Simulation summary

crystal & symmetry & system & method & result & measured \\
\hline
Bi2Te3 & R-3m & - & HSE03 & calculated band gap 0.45 eV & band gap 0.13 eV (rhombohedral tetradymite, earlier experiments) \\
RuIrSi2 & P4/mmm & (110) surface, 19.0 Å film & PBEsol & density of states within about 0.2 eV of the Fermi level 0.435 states/eV per atom & - \\
MoTaS4 & P-6m2 & vanadium atom occupying a Mo lattice site, 1-in-4 doping, with +1% equibiaxial strain parallel to (0001) & PBE+D3(BJ) & lattice constant a 3.260 Å; lattice constant c 11.91 Å; mean distance from the doped site to its 6 nearest neighbours 2.373 Å; change in volume per atom -0.551 % & - \\
GeHfSiO6 & P1 & - & PBEsol & volume 15.9 Å³/atom & - \\